B3LYP gives rhombohedral LAO an isotropic shear modulus of 108 GPa, a polycrystalline elastic modulus E of 272 GPa, an isotropic Poisson ratio ν of 0.261, an elastic modulus C11 of 344 GPa, an elastic modulus C12 of 126 GPa and an elastic modulus C13 of 95.7 GPa. As measured, it has a C11 of 337 GPa (Brillouin scattering and ultrasound), a C12 of 151 GPa (Brillouin scattering and ultrasound) and a C13 of 93 GPa (Brillouin scattering and ultrasound).